Simulation summary

According to vdW-DF2, hexagonal CdSe has a volume of 32.3 Å³/atom. Experimentally, it has a volume of 28.05 Å³/atom (diffraction).
At the r2SCAN+rVV10 level, In3GaSe2S2 [Cm] (at 3 GPa) shows a computed band gap of 1.11 eV.
At the GGA-PBEsol level, Ti4SbN2S [P-6m2] shows a resistivity at 300 K of 28.4 μΩ cm.
According to PET-OMat-S (machine-learned potential), Hf4CoAg [P4/mmm] has a volume of 19.2 Å³/atom.
According to MACE-MPA-0 (machine-learned potential), Ta5W [P4/mmm] has a lowest optical phonon at the zone centre (negative if imaginary) of 59.84 cm⁻¹.
At the PBEsol+D3 level, 2H-ZnS ((10-10)-plane biaxial strain: -1%) shows a computed smallest direct gap of 2.586 eV. Experimentally, unstrained ZnS (2H, P63mc) has a band gap of 3.91 eV (2 K, gap at Gamma).
At the AM05 level, Rb2CdSnBr6 [R3] shows a formation energy of -1.38 eV/atom.
At the r2SCAN-L level, omega-phase Ti shows a density of states within about 0.2 eV of the Fermi level of 0.915 states/eV per atom and a mean Fermi velocity of 2.040 10⁵ m/s.
At the PET-OMAD-S+D3(BJ) (machine-learned potential) level, HfZr2S2Se4 [P3m1] (+1.5% biaxial strain in the (0001) plane) (remark: without LO-TO splitting) shows a highest zone-center phonon of 319 cm-1.
According to HSE12, La3AuZn2 [P4/mmm] has a volume of 27.2 Å³/atom.
At the MACE-MPA-0 (machine-learned potential) level, Sn11C [P3m1] (remark: without LO-TO splitting) shows a highest zone-center phonon of 420 cm-1.
According to TASK, Sr6AsN [C2/m] (-3% uniaxial strain along [100], other dimensions held) has a density of states within about 0.2 eV of the Fermi level of 0.700 states/eV per atom.
At the PET-OMat-S (machine-learned potential) level, Pb2SnS2Se [P3m1] shows a shear modulus (Hill average) of 20.16 GPa, a Young's modulus (Hill average) of 52.11 GPa, an elastic constant C11 of 73.32 GPa, an elastic constant C12 of 26.28 GPa, an elastic constant C13 of 32.23 GPa and an elastic constant C33 of 51.88 GPa.
At the GGA-PBEsol level, Ba3MgO4 [R-3c] shows a mean electronic relative permittivity of 4.292, a long-wavelength refractive index (mean over directions) of 2.072 and a birefringence (extraordinary less ordinary index) of 0.071.
According to AM05, Au2AgCd [P4/mmm] has a density of states within about 0.4 eV of the Fermi level of 0.282 states/eV per atom.
At the MACE-MPA-0 (machine-learned potential) level, WNb2 [P-1] shows a lowest optical phonon at the zone centre (negative if imaginary) of 107.3 cm⁻¹.
According to OFR2, HfZr2Ru3 [P4/mmm] has a volume of 16.9 Å³/atom.
According to HSE, YZrP2 [R-3m] has a computed band gap of 0.00 eV.
At the HISS level, Zr2BiSb [R3m] (-2.25% axial strain in the [0001] direction) shows a volume of 25.1 Å³/atom.
According to GGA-PBEsol, RuMo3CN [Imm2] has a formation energy of -0.11 eV/atom.
At the r²SCAN level, Au2In2BiSb [P-4m2] shows a lattice constant a of 4.779 Å, a lattice constant c of 6.766 Å, a density of 10.26 g/cm³, a mean distance to the nearest neighbour of 2.901 Å, a shortest distance from Sb to its first shell of neighbours of 3.018 Å and a longest distance from Sb to its first shell of neighbours of 3.383 Å.
According to HSE, LiSeSbS [Pm] (same cell size and shape as LiSeAsS) (remark: without LO-TO splitting) has a highest zone-center phonon of 360 cm-1.
According to PET-OMAD-S (machine-learned potential), MgPbHg2S4 [I-42m] (remark: without LO-TO splitting) has a highest zone-center phonon of 326 cm-1.
According to PET-OMat-S (machine-learned potential), AgCd2GaS4 [I-42m] (remark: without LO-TO splitting) has a highest zone-center phonon of 315 cm-1.